Ge$_2$SbGaS$_5$ in P3m1, no. 156 by rev-vdW-DF2 => atomic volume 20.7 A^3/atom
Mn$_5$Si$_3$ in P6$_3$/mcm, no. 193 by r2SCAN => atomic volume 10.9 A^3/atom; vs experiment: volume 12.38 Å³/atom (diffraction)
Cs$_2$SiF$_6$ in Fm$\bar{3}$m, no. 225, P = 10 GPa by PBE => atomic volume 15.5 A^3/atom; vs experiment: Cs2SiF6 (Fm-3m) at ambient pressure: volume 19.52 Å³/atom (diffraction)
ordered Pd$_2$Ge$_{0.5}$Sn$_{0.5}$ in P$\bar{6}$m2, no. 187 by SevenNet-l3i5 (machine-learned potential) => atomic volume 16.4 A^3/atom
ordered Hf$_{0.5}$Ti$_{0.5}$S$_2$ in P$\bar{4}$m2, no. 115, P = 8 GPa by PET-MAD-S 1.6 (machine-learned potential) => atomic volume 18.2 A^3/atom
HoCrAs in Pnma, no. 62 by PBE => atomic volume 18.8 A^3/atom
Zr$_5$C$_3$Si$_2$ in R$\bar{3}$m, no. 166, P = 3 GPa by r2SCAN => atomic volume 15.4 A^3/atom
FeSbO$_4$ in F222, no. 22 by CHGNet 0.3.0 (machine-learned potential) => atomic volume 13.0 A^3/atom
ScTiN2 in Pmmn, +2% uniaxial strain along [010] by PBE => atomic volume 10.6 A^3/atom
TiSe$_2$O$_6$ in P2$_1$/c, no. 14, +1.5% (100) biaxial strain by SevenNet-0 (machine-learned potential) => atomic volume 15.5 A^3/atom; vs experiment: unstrained TiSe2O6 (P21/c): volume 13.75 Å³/atom (diffraction)
LiScNbS$_4$ in P2/m, no. 10 by PBEsol => atomic volume 18.4 A^3/atom
AgInOS in P3m1, no. 156, P = 2 GPa by PET-OMat-S (machine-learned potential) => atomic volume 19.7 A^3/atom
SnGeSi2O8 in P1, -2.4% biaxial strain in the (001) plane by PET-OMAD-S (machine-learned potential) => atomic volume 14.7 A^3/atom
SbGa$_3$P$_3$As in Cm, no. 8 by PBE => atomic volume 23.0 A^3/atom
HfZr$_2$N$_3$ in P$\bar{3}$m1, no. 164, -1.2% uniaxial strain parallel to [11$\bar{2}$0] by PBEsol => atomic volume 11.6 A^3/atom
SrC$_2$N$_2$S$_2$ in C2/c, no. 15 by PET-OMAD-S (machine-learned potential) => atomic volume 18.6 A^3/atom; vs experiment: volume 19.12 Å³/atom (diffraction)
theta-TaN in P-6m2 by optB88-vdW => atomic volume 10.9 A^3/atom; vs experiment: volume 10.78 Å³/atom (diffraction)
Ba$_2$Zr$_6$BCl$_{17}$ in I4/m, no. 87, -1.2% (110) biaxial strain by PET-MAD-S 1.6 (machine-learned potential) => atomic volume 25.7 A^3/atom; vs experiment: unstrained Ba2Zr6BCl17 (I4/m): volume 25.01 Å³/atom (diffraction)
TaNbCN in R3m, no. 160, -1.5% (11$\bar{2}$0) biaxial strain by PET-OMat-S (machine-learned potential) => atomic volume 11.0 A^3/atom
cubic SrCl$_2$ by PET-OMat-S+D3(BJ) (machine-learned potential) => atomic volume 28.1 A^3/atom; vs experiment: volume 28.23 Å³/atom (diffraction)
Hf$_2$Zr$_2$C$_3$N in R$\bar{3}$m, no. 166 by PBEsol => atomic volume 12.3 A^3/atom
Li$_2$BiSbS$_4$ in Pmma, no. 51, P = 0.5 GPa by LDA => atomic volume 20.1 A^3/atom
Y$_5$Pb$_3$ in P6$_3$/mcm, no. 193 by PBEsol => atomic volume 28.3 A^3/atom
ordered Mg$_{0.75}$Zn$_{0.25}$O in Pm$\bar{3}$m, no. 221, +2% (001) biaxial strain by PET-OMat-S (machine-learned potential) => atomic volume 10.0 A^3/atom
Cd3S2Se in P-3m1 by PET-OMat-S (machine-learned potential) => atomic volume 21.8 A^3/atom
Cd8SSeTe6 in Pmm2 by PBE => atomic volume 33.6 A^3/atom
HfSi$_3$C$_2$Ge$_2$ in P3m1, no. 156, P = 12 GPa by PBE => atomic volume 14.0 A^3/atom
BaSrTi2O6 in P4/mmm, +0.75% biaxial strain in the (100) plane by PBEsol => atomic volume 12.3 A^3/atom
fluorite-type MgF$_2$ in Fm$\bar{3}$m, no. 225 by PBEsol+D3(BJ) => atomic volume 9.9 A^3/atom; vs experiment: MgF2 (P42/mnm): volume 10.73 Å³/atom (diffraction)
ordered W$_{0.5}$Mo$_{0.5}$S$_{0.25}$Se$_{1.75}$ in P3m1, no. 156 by PBE+D3(BJ) => atomic volume 19.5 A^3/atom
Sc$_2$TaBiN$_4$ in P$\bar{6}$m2, no. 187, -1.5% uniaxial strain parallel to [1$\bar{1}$00] by PBE => atomic volume 12.3 A^3/atom
SiO$_2$ in P3$_2$21, no. 154, P = 9 GPa by non-SCC DFTB (tight binding) => atomic volume 10.3 A^3/atom; vs experiment: SiO2 (P3221) at ambient pressure: volume 12.58 Å³/atom (298 K, diffraction)